Calculated properties

| Crystal | Space group | Case | Theory | Remark | Result | expt. |
|---|---|---|---|---|---|---|
| Ho2In(11-20) slab | P6_3/mmc | - | DFT-r2SCAN | on (11−20), next to Ho | dissociation barrier of adsorbed H2 (r2SCAN) 0.07 eV; final-state energy for H2 dissociation onto adjacent sites (r2SCAN) -1.58 eV; transition-state energy E_TS for dissociative adsorption of H2 (r²SCAN) -0.14 eV | - |
| C49 HfGe2 | - | - | r2SCAN, for its lowest face | - | E_surf 1.04 J/m^2; work function 4.65 eV | - |
| HfSe2Cl2 | C2/m | - | HSE06+D3 | - | volume per atom 23.4 Å^3/atom | - |
| Mg7CrO2(O2)7 | P1 | - | DFT-r2SCAN | - | net magnetization 0.00 μ_B/atom | - |
| Co2VSe3 | P2_1/m | - | DFT-r2SCAN | - | volume per atom 20.5 Å^3/atom | - |
| Ba2NpNbO6(100) slab | C2/m | - | DFT-r2SCAN | perhaps lowered by a distortion | surface energy 0.90 J/m^2 | - |
| GaSiTe | P-3m1 | - | DFT-r2SCAN | - | calculated electronic band gap 1.35 eV | - |
| KRhCd3 | Imma | - | r2SCAN+rVV10 | - | D_calc 5.87 g/cm³; formation energy ΔE_cp relative to the most competing phases 73 meV per atom; E_coh 2.23 eV atom⁻¹; electronic density of states at the Fermi level N(E_F) 0.30 per eV per atom | - |
| La4AuTe3 | Cmmm | V_La^{0} defect | r2SCAN+rVV10 | - | ΔM_tot per vacancy 0.00 Bohr magnetons | - |
| α-Co2P2O7 | P2_1/c | - | DFT-HSE06 | - | site magnetic moment (max.) 2.66 Bohr magnetons; spontaneous magnetization 0.00 T; energy of the lowest non-ferromagnetic order relative to the ferromagnetic state -1 meV per magnetic atom | - |
| TaO2Br | Cmcm | - | DFT-HSE06 | - | calculated minimum direct band gap 2.95 eV; calculated band gap with SOC 2.81 eV; D_calc 6.43 g/cm³; formation energy ΔE_cp relative to the most competing phases -11 meV per atom | - |
| CaCu4P2 | R-3m | - | DFT-r2SCAN | - | volume per atom 14.7 Å^3/atom | - |
| LiCuIn2Te4 | I-4 | - | r2SCAN+rVV10 | - | formation energy E_f of the most favorable swap defect between two different elements -0.03 eV | - |
| baddeleyite-type NbON | P21/c | - | DFT-r2SCAN | - | elongation of the Wulff shape 1.113; equilibrium morphology flatness 1.12; surface area fraction of the dominant form on the equilibrium crystal shape 34 %; ⟨γ⟩_Wulff 1.37 J/m^2; formation energy of a 5 nm nanoparticle -1.875 eV atom⁻¹; Wulff shape sphericity Ψ 0.91 | - |
| rhombohedral BaTiO3 | - | V_O^{0} defect, oxygen-rich environment | DFT-r2SCAN | - | E_f 5.71 eV | - |
| RbY3Pt8 | R3m | - | DFT-r2SCAN | - | bulk elastic modulus 154 GPa | - |
| olivine LiMgAsO4 | - | - | DFT-HSE06 | - | calculated electronic band gap 5.85 eV | - |
| Mg8CrIr7F48 | R-3 | - | DFT-HSE06 | - | volume per atom 13.2 Å^3/atom | - |
| Na3YBr6 | P2_1/c | - | r2SCAN+rVV10 | - | D_calc 3.69 g/cm³; formation energy ΔE_cp relative to the most competing phases 7 meV per atom; E_coh 3.59 eV atom⁻¹ | - |
| AgZn2InS4 | I-42m | - | DFT-HSE06 | - | volume per atom 22.2 Å^3/atom | - |
| α-ZnP2 | P4_32_12 | - | r2SCAN+rVV10 | - | modulus of rigidity (G) 47 GPa; Young's modulus E 118 GPa | shear modulus = 39.3 GPa (single crystal, ultrasonic velocities) |
| LuScO3 | P6_3cm | V_O^{0} defect | DFT-r2SCAN | - | ΔM_tot per vacancy 0.00 Bohr magnetons | - |
| AuI3 | P2_1/c | - | r2SCAN+rVV10 | - | volume per atom 38.1 Å^3/atom | - |
| LiSbO3(012) slab | Pnna | - | DFT-r2SCAN | - | surface energy 1.29 J/m^2 | - |